First-principles data

According to rev-vdW-DF2, WRu4Al3 in I4/mmm (-0.75% uniaxial strain along [100]) has a density of states N(E) averaged over approximately E_F ± 0.2 eV of 0.329 states/eV per atom.
According to HISS, BaAg2AuZn in I4mm, No. 107 has a density of states N(E) averaged over approximately E_F ± 0.2 eV of 0.376 states/eV per atom.
According to DFT (LDA), ZrNbVW in F-43m, No. 216 (fixed TiNbVW cell) has a density of states N(E) averaged over approximately E_F ± 0.2 eV of 1.313 states/eV per atom and an average electron speed at the Fermi level of 4.652 10⁵ m/s.
According to TASK, CoNi3Mn2 in P3m1 has a density of states N(E) averaged over approximately E_F ± 0.2 eV of 1.092 states/eV per atom, a spin polarization around the Fermi energy of -74.42 % and a maximum atom-resolved spin moment of 3.580 μ_B.
At the DFT-PBEsol level, Ga3As2Sb in P3m1 (on the lattice of In3As2Sb) shows a density of states N(E) averaged over approximately E_F ± 0.2 eV of 0.071 states/eV per atom.
According to DFT-r2SCAN, TiZn in P4/mmm, No. 123 has a density of states N(E) averaged over approximately E_F ± 0.2 eV of 0.964 states/eV per atom, an average electron speed at the Fermi level of 3.112 10⁵ m/s, an orientationally averaged unscreened plasma frequency of 4.498 eV, an unscreened plasma energy in the basal plane of 4.659 eV, a Drude plasma energy ħω_p along the c axis of 4.158 eV and a mean ρ_0 × λ over crystal directions of 9.063 10⁻¹⁶ Ω m².
At the DFT (LDA) level, TaCo2Cu in P4/mmm, No. 123 shows a density of states N(E) averaged over approximately E_F ± 0.2 eV of 0.161 states/eV per atom and an average electron speed at the Fermi level of 4.338 10⁵ m/s.
At the DFT-r2SCAN level, MoAl in Fd-3m, No. 227 shows a density of states N(E) averaged over approximately E_F ± 0.2 eV of 0.250 states/eV per atom, a G_VRH of 65.35 GPa, a Young's modulus (Voigt–Reuss–Hill average) of 176.5 GPa, a C11 of 232.9 GPa, a C12 of 179.1 GPa and a C44 of 116.6 GPa.
According to r2SCAN+SOC, Ca2CdAl7 in P4mm, No. 99 has a density of states N(E) averaged over approximately E_F ± 0.2 eV of 0.201 states/eV per atom.
At the DFT-PBEsol level, LaTiAs in P4/nmm, No. 129 shows a density of states N(E) averaged over approximately E_F ± 0.2 eV of 0.889 states/eV per atom, a G_VRH of 27.63 GPa, a Young's modulus (Voigt–Reuss–Hill average) of 74.10 GPa, a C11 of 119.6 GPa, a C12 of 80.65 GPa and a C13 of 52.79 GPa.
According to r2SCAN+SOC, PtAu5 in Cmmm, No. 65 has a density of states N(E) averaged over approximately E_F ± 0.2 eV of 0.320 states/eV per atom.
According to optB88-vdW, iron chromium sulfide in C2/m, No. 12 ((001) biaxial strain, ε = -1.6%) has a density of states N(E) averaged over approximately E_F ± 0.2 eV of 0.695 states/eV per atom.
At the DFT-PBEsol level, ScPtCuIn in F-43m shows a density of states N(E) averaged over approximately E_F ± 0.2 eV of 0.509 states/eV per atom, an average electron speed at the Fermi level of 5.640 10⁵ m/s, a G_VRH of 38.87 GPa, a Young's modulus (Voigt–Reuss–Hill average) of 106.5 GPa, a C11 of 155.9 GPa and a C12 of 125.9 GPa.
According to DFT (LDA), W2MoGeC4 in P3m1, No. 156 has a density of states N(E) averaged over approximately E_F ± 0.2 eV of 0.533 states/eV per atom.
According to DFT (LDA), Cd2OTe in I-42d, No. 122 (+3% biaxial (001) strain at constant perpendicular cell length) has a density of states N(E) averaged over approximately E_F ± 0.2 eV of 0.167 states/eV per atom.
At the HSE12 level, Ti4C3N in P4/mmm, No. 123 shows a density of states N(E) averaged over approximately E_F ± 0.2 eV of 0.172 states/eV per atom.
At the DFT-r2SCAN level, hcp zirconium (applied [11-20]–[0001] shear of +1.5%) shows a density of states N(E) averaged over approximately E_F ± 0.2 eV of 0.893 states/eV per atom, an average electron speed at the Fermi level of 3.385 10⁵ m/s, an orientationally averaged unscreened plasma frequency of 4.036 eV, a mean ρ_0 × λ over crystal directions of 14.46 10⁻¹⁶ Ω m², an energy difference ΔE with respect to the unstrained lattice of 0.483 meV per atom and a shear stress of 0.454 GPa.
According to DFT-r2SCAN, 4H hexagonal silver (under uniaxial strain of +2.4% in the [11-20] direction) has a density of states N(E) averaged over approximately E_F ± 0.2 eV of 0.266 states/eV per atom, an average electron speed at the Fermi level of 14.13 10⁵ m/s, an energy difference ΔE with respect to the unstrained lattice of 2.880 meV per atom and an applied uniaxial stress (σ > 0 for tension) of 1.945 GPa.
In the lab, Cu2MnSnS4 (I-42m) shows an ordered moment of 4.28 μB (for Mn, at 2 K, by neutron diffraction, on a single crystal). According to DFT-PBEsol, copper manganese tin sulfide in I-4, No. 82 (remark: not the ground state) has a density of states N(E) averaged over approximately E_F ± 0.2 eV of 0.117 states/eV per atom, a spin polarization around the Fermi energy of -7.40 % and a maximum atom-resolved spin moment of 3.979 μ_B.
At the HSEsol level, YPd2Sn in Fm-3m, No. 225 (under an applied pressure of 5 GPa) shows a density of states N(E) averaged over approximately E_F ± 0.2 eV of 0.393 states/eV per atom and an average electron speed at the Fermi level of 6.267 10⁵ m/s.
According to DFT-PBEsol, Ba2Li3Al in Cm, No. 8 (fixed Ba2Zn3Al cell) (remark: doubtful: the average over energy may be far from the value at the Fermi level itself, and can even change the other way) has a density of states N(E) averaged over approximately E_F ± 0.2 eV of 0.669 states/eV per atom.
According to DFT-HSE06, BaMgIn3 in I-4m2, No. 119 ((001) biaxial strain, ε = +1%) has a density of states N(E) averaged over approximately E_F ± 0.2 eV of 0.282 states/eV per atom, an energy difference ΔE with respect to the unstrained lattice of 1.503 meV per atom and a mean biaxial stress (tension positive) of 0.723 GPa.
At the DFT-r2SCAN level, L12-ordered Ni3Co (remark: doubtful) shows a density of states N(E) averaged over approximately E_F ± 0.2 eV of 1.074 states/eV per atom and an average electron speed at the Fermi level of 2.827 10⁵ m/s.
According to optB88-vdW, rock-salt ScN in Fm-3m (+3% biaxial strain in the (110) plane) has a density of states N(E) averaged over approximately E_F ± 0.2 eV of 0.018 states/eV per atom, an energy difference ΔE with respect to the unstrained lattice of 28.39 meV per atom and a mean biaxial stress (tension positive) of 12.71 GPa.